First-principles data

Au3YGe (#99)
functional: DFT (PBEsol)
mean atomic volume: 19.7 A^3/atom

ordered ZnGe0.5Si0.5Sb1.5As0.5 (#1)
functional: MACE-MPA-0 (machine-learned potential)
mean atomic volume: 27.3 A^3/atom

GaCuZn4As (#123)
functional: SevenNet-0 (machine-learned potential)
mean atomic volume: 16.7 A^3/atom

NiCuAl2 (P-6m2)
functional: EAM (force field)
remark: doubtful: it relaxed to a cell whose proportions differ from the given one's by over 8%
mean atomic volume: 14.1 A^3/atom

Ni4YSi (#65)
functional: r²SCAN+rVV10
mean atomic volume: 13.2 A^3/atom

ordered Ga0.5Al0.5N (#166), pressure: 1.5 GPa
functional: DFT (r2SCAN)
mean atomic volume: 8.8 A^3/atom

LaTlSTe (R3m)
functional: MACE-MPA-0 (machine-learned potential)
mean atomic volume: 34.2 A^3/atom

rock-salt NbC (Fm-3m)
functional: r²SCAN+rVV10
mean atomic volume: 11.2 A^3/atom
experimental value: volume = 11.16 Å³/atom (diffraction)

CaAuSi2 (P63/mmc)
functional: r²SCAN+rVV10
mean atomic volume: 20.1 A^3/atom

ordered In0.25Al0.75N (#160), (0001)-plane biaxial strain: +2.4%
functional: CHGNet 0.3.0 (machine-learned potential)
mean atomic volume: 12.3 A^3/atom

TaHf3N (#221)
functional: DFT (PBEsol)
mean atomic volume: 17.1 A^3/atom

Sn2HfO6 (#162)
functional: SevenNet-l3i5 (machine-learned potential)
mean atomic volume: 12.4 A^3/atom

YTeBr (#129)
functional: PET-OMat-S+D3(BJ) (machine-learned potential)
mean atomic volume: 26.8 A^3/atom

PtNbHf2 (#225)
functional: MACE-MPA-0 (machine-learned potential)
mean atomic volume: 18.6 A^3/atom

InNiSc2 (#123)
functional: hybrid DFT (HSE06)
mean atomic volume: 19.1 A^3/atom

Hf3ZnCd2Ga6 (C2/m)
functional: DFT (r2SCAN)
mean atomic volume: 17.4 A^3/atom

ordered Hf0.5Zr1.5Au (#99)
functional: r²SCAN+SOC
mean atomic volume: 20.9 A^3/atom

GaY3Se2 (#71), (001)-plane biaxial strain: -2%
functional: DFT (r2SCAN)
mean atomic volume: 24.0 A^3/atom

theta-alumina (#12), (001)-plane biaxial strain: +2%
functional: rigid-ion Morse (force field)
mean atomic volume: 9.2 A^3/atom
experimental value: unstrained Al2O3 (C2/m): volume = 9.37 Å³/atom (diffraction)

Sn3Si5GeC3 (#8)
functional: DFT (PBEsol)
mean atomic volume: 18.1 A^3/atom

ZrAg3NaSe4 (#215)
functional: SCAN
mean atomic volume: 27.5 A^3/atom

FrPtH2 (Cmcm)
functional: DFT (PBEsol)
mean atomic volume: 22.5 A^3/atom

PtGe3S4Se2Te2 (#1)
functional: HSE06+D3(BJ)
mean atomic volume: 20.9 A^3/atom

ordered Sr0.5Ca0.5ZrO3 (#44)
functional: HSE03+SOC
mean atomic volume: 13.4 A^3/atom